DFT results

Task: estimate the r2SCAN meta-GGA result for ordered Mg0.6Zn0.4S0.6Se0.4 in R3m.
Answer: lattice constant a 4.009 Å, lattice constant c 49.04 Å, density 3.341 g/cm³, mean distance to the nearest neighbour 2.406 Å, shortest distance from Zn to its first shell of neighbours 2.336 Å and longest distance from Zn to its first shell of neighbours 2.462 Å

Task: estimate the HSE06 hybrid DFT result for Mg5ZnS2Te4 in P3m1 (+2.4% biaxial strain in the (0001) plane).
Answer: lattice constant a 4.439 Å, lattice constant c 21.07 Å, density 3.517 g/cm³, mean distance to the nearest neighbour 2.611 Å, shortest distance from S to its first shell of neighbours 2.348 Å and longest distance from S to its first shell of neighbours 2.629 Å

Task: estimate the r2SCAN meta-GGA result for Sr2CdO2Br2 in C2/m (remark: doubtful: two programs disagree under PBEsol).
Answer: lattice constant a 12.22 Å and mean distance from the Cd site to its 2 nearest neighbours 2.029 Å

Task: estimate the r2SCAN meta-GGA result for ordered Hg0.2Cd0.8Se0.2Te0.8 in R3m (+1.5% biaxial strain in the (0001) plane).
Answer: lattice constant a 4.652 Å, lattice constant c 55.34 Å, density 5.955 g/cm³, mean distance to the nearest neighbour 2.799 Å, shortest distance from Te to its first shell of neighbours 2.839 Å and longest distance from Te to its first shell of neighbours 2.846 Å

Task: estimate the r2SCAN meta-GGA result for ordered Mg0.4Cd0.6S in R-3m.
Answer: lattice constant a 3.786 Å, lattice constant c 46.52 Å, density 4.710 g/cm³ and mean distance to the nearest neighbour 2.669 Å

Task: estimate the r2SCAN meta-GGA result for SnSi2 in I-4m2 (+2% biaxial strain in the (001) plane).
Answer: lattice constant a 4.190 Å, lattice constant c 17.23 Å, density 3.841 g/cm³, mean distance to the nearest neighbour 2.515 Å, shortest distance from Si to its first shell of neighbours 2.443 Å and longest distance from Si to its first shell of neighbours 2.595 Å

Task: estimate the r2SCAN meta-GGA result for CdPbF6 in R-3 (+1.5% biaxial strain in the (0001) plane).
Answer: lattice constant a 5.391 Å, lattice constant c 15.16 Å, density 5.662 g/cm³, mean distance to the nearest neighbour 2.095 Å, shortest distance from F to its first shell of neighbours 2.077 Å and longest distance from F to its first shell of neighbours 2.222 Å

Q: What does r2SCAN meta-GGA give for Sc2NO in R-3m?
A: The lattice constant a is 3.156 Å, the lattice constant c is 15.54 Å, the density is 4.456 g/cm³ and the mean distance to the nearest neighbour is 2.218 Å.

Task: estimate the r2SCAN meta-GGA result for Ti2C in P-3m1.
Answer: lattice constant a 3.059 Å, lattice constant c 4.917 Å, density 4.490 g/cm³, mean distance to the nearest neighbour 2.112 Å and mean distance from Ti to its 3 nearest neighbours 2.112 Å

Task: estimate the HSE06 hybrid DFT result for Sc5GaN6 in P2/m.
Answer: lattice constant a 5.463 Å, lattice constant b 3.144 Å, lattice constant c 7.689 Å, density 4.760 g/cm³, mean distance to the nearest neighbour 2.206 Å and β of the conventional cell 90.63 °

Q: What does r2SCAN+D3(BJ) give for ε-InSe (at 2 GPa)?
A: The lattice constant a is 3.969 Å, the lattice constant c is 16.31 Å, the density is 5.786 g/cm³, the mean distance to the nearest neighbour is 2.623 Å, the shortest distance from In to its first shell of neighbours is 2.623 Å and the longest distance from In to its first shell of neighbours is 2.755 Å.
Experiment gives InSe (P-6m2) at ambient pressure a = 4.005, c = 16.64 Å (X-ray diffraction). Experiment gives InSe (phase not stated) at ambient pressure a density of 5.55 g/cm³.

Task: estimate the r2SCAN meta-GGA result for CaLa2SnO6 in R3.
Answer: lattice constant a 5.911 Å, lattice constant c 14.41 Å, density 6.086 g/cm³ and mean distance to the nearest neighbour 2.151 Å

Q: What does r2SCAN meta-GGA give for ordered Mg0.75Zn0.25O in P-6m2?
A: The lattice constant a is 3.477 Å, the lattice constant c is 8.440 Å, the density is 3.802 g/cm³, the mean distance to the nearest neighbour is 2.007 Å, the shortest distance from Mg to its first shell of neighbours is 2.007 Å and the longest distance from Mg to its first shell of neighbours is 2.113 Å.

Q: What does DFT (PBEsol) give for ZrPtAl in P-62m?
A: The lattice constant a is 7.026 Å, the lattice constant c is 3.675 Å, the density is 9.934 g/cm³ and the mean distance to the nearest neighbour is 2.672 Å.

Task: estimate the HSE06 hybrid DFT result for MgZrTeO6 in P312 (+2% biaxial strain in the (11-20) plane).
Answer: lattice constant a 5.319 Å, lattice constant c 4.624 Å, density 5.061 g/cm³, mean distance to the nearest neighbour 1.971 Å, shortest distance from Mg to its first shell of neighbours 2.180 Å and longest distance from Mg to its first shell of neighbours 2.338 Å

Task: estimate the r2SCAN meta-GGA result for quartz (SiO2) in P3221 (+2% biaxial strain in the (0001) plane).
Answer: lattice constant a 5.018 Å, lattice constant c 5.395 Å, density 2.544 g/cm³, mean distance to the nearest neighbour 1.614 Å, shortest distance from O to its first shell of neighbours 1.614 Å and longest distance from O to its first shell of neighbours 1.616 Å
When unstrained SiO2 (P3221) is measured, a = 4.912, c = 5.404 Å (diffraction). When unstrained SiO2 (α-quartz (low quartz), P3121) is measured, the density is 2.65 g/cm³.

Q: What does HSE06+D3 give for AuPS2 in Pm?
A: The lattice constant a is 5.495 Å, the lattice constant b is 3.215 Å, the lattice constant c is 5.540 Å, the density is 5.276 g/cm³, the mean distance to the nearest neighbour is 2.102 Å and the β of the conventional cell is 110.1 °.

Q: What does r2SCAN meta-GGA give for ScIr3Al2 in P4/mmm?
A: The lattice constant a is 3.050 Å, the lattice constant c is 9.309 Å, the density is 12.95 g/cm³ and the mean distance to the nearest neighbour is 2.628 Å.

Q: What does HSE06 hybrid DFT give for In2Ga2S5Se in C2 (-3% uniaxial strain along [100])?
A: The lattice constant a is 10.83 Å, the lattice constant b is 6.538 Å, the lattice constant c is 6.870 Å, the density is 4.933 g/cm³, the mean distance to the nearest neighbour is 2.465 Å and the shortest distance from In to its first shell of neighbours is 2.506 Å.

Task: estimate the HSE06 hybrid DFT result for rhombohedral GeTe (+1% uniaxial strain along [1-100]).
Answer: lattice constant a 4.207 Å, lattice constant c 10.90 Å, density 6.007 g/cm³, mean distance to the nearest neighbour 2.813 Å, shortest distance from Te to its first shell of neighbours 2.813 Å and longest distance from Te to its first shell of neighbours 3.270 Å
In experiments on unstrained GeTe (R3m), the density is 6.2 g/cm³ (approximate). In experiments on unstrained GeTe (rhombohedral, R3m), a = 4.17, c = 10.71 Å.

Task: estimate the DFT (PBEsol) result for InSb-IV in Cmcm (+1.2% uniaxial strain along [100]).
Answer: lattice constant a 6.093 Å, lattice constant b 6.224 Å, lattice constant c 17.27 Å, density 7.199 g/cm³, mean distance to the nearest neighbour 2.996 Å and shortest distance from In to its first shell of neighbours 3.013 Å
Experiment gives unstrained InSb (cubic -43m, F-43m) a density of 5770 kg/m³.

Task: estimate the r2SCAN+D3(BJ) result for ordered MoSe0.5Te1.5 in Pm (-3% uniaxial strain along [100]).
Answer: lattice constant a 6.111 Å, lattice constant b 3.448 Å, lattice constant c 7.053 Å, density 7.304 g/cm³, mean distance to the nearest neighbour 2.633 Å and shortest distance from Se to its first shell of neighbours 2.507 Å

Task: estimate the r2SCAN meta-GGA result for ScTiP2 in R-3m (at 10 GPa).
Answer: lattice constant a 3.534 Å, lattice constant c 17.51 Å, density 4.072 g/cm³, mean distance to the nearest neighbour 2.486 Å, shortest distance from Sc to its first shell of neighbours 2.556 Å and longest distance from Sc to its first shell of neighbours 2.556 Å

Task: estimate the r2SCAN meta-GGA result for SiGe4C in P3m1 (+0.75% uniaxial strain along [1-100]).
Answer: lattice constant a 3.768 Å, lattice constant c 9.225 Å, density 4.864 g/cm³, mean distance to the nearest neighbour 2.208 Å, shortest distance from C to its first shell of neighbours 1.987 Å and longest distance from C to its first shell of neighbours 2.264 Å

Task: estimate the r2SCAN+rVV10 result for ZrSeTe in C2/m (-1.6% uniaxial strain along [100]).
Answer: lattice constant a 14.28 Å, lattice constant b 3.904 Å, lattice constant c 6.724 Å, density 5.821 g/cm³, mean distance to the nearest neighbour 2.755 Å and shortest distance from Se to its first shell of neighbours 2.678 Å

Task: estimate the r2SCAN meta-GGA result for InAlSb2 in P-4m2 (at 3 GPa).
Answer: lattice constant a 4.423 Å, lattice constant c 6.245 Å, density 5.238 g/cm³, mean distance to the nearest neighbour 2.677 Å, shortest distance from Sb to its first shell of neighbours 2.646 Å and longest distance from Sb to its first shell of neighbours 2.770 Å

Task: estimate the r2SCAN meta-GGA result for AuCuIn2Te4 in I-42m.
Answer: lattice constant a 6.346 Å, lattice constant c 12.62 Å, density 6.536 g/cm³ and mean distance to the nearest neighbour 2.661 Å

Q: What does HSE06 hybrid DFT give for Au3VSe4 in P-43m?
A: The lattice constant a is 6.057 Å, the density is 7.156 g/cm³, the mean distance to the nearest neighbour is 2.451 Å, the shortest distance from Se to its first shell of neighbours is 2.389 Å and the longest distance from Se to its first shell of neighbours is 2.555 Å.

Q: What does r2SCAN meta-GGA give for Rb2SCl6 in Fm-3m (+1% uniaxial strain along [111])?
A: The lattice constant a is 9.971 Å, the density is 2.786 g/cm³, the mean distance to the nearest neighbour is 2.597 Å, the shortest distance from Rb to its first shell of neighbours is 3.515 Å, the longest distance from Rb to its first shell of neighbours is 3.546 Å and the mean transverse strain is -0.206 %.

Task: estimate the r2SCAN meta-GGA result for Y2CuAl3 in Cm.
Answer: lattice constant a 10.38 Å, lattice constant b 4.455 Å, lattice constant c 7.176 Å, density 4.399 g/cm³, mean distance to the nearest neighbour 2.724 Å and β of the conventional cell 132.8 °

Q: What does r2SCAN+rVV10 give for PtN2O2 in R-3m (at 3 GPa)?
A: The lattice constant a is 3.118 Å, the lattice constant c is 22.02 Å, the density is 6.853 g/cm³ and the mean distance to the nearest neighbour is 1.651 Å.

Task: estimate the HSE06 hybrid DFT result for ordered Cd0.5Zn0.5In2O4 in R3m.
Answer: lattice constant a 6.447 Å, lattice constant c 15.44 Å, density 6.855 g/cm³, mean distance to the nearest neighbour 2.115 Å and mean distance from In to its 4 nearest neighbours 2.142 Å